Computed values

[DFT (PBE)] Pb3ZrTi2O9 in P4/mmm: formation energy = -2.31 eV/atom
[DFT (PBEsol)] 21R-carborundum, +2.25% shear strain between [0001] and [1-100]: theoretical Eg = 1.62 eV; vs experiment: unstrained SiC (21-layer polytype, R3m): band gap = 2.85 eV (optical)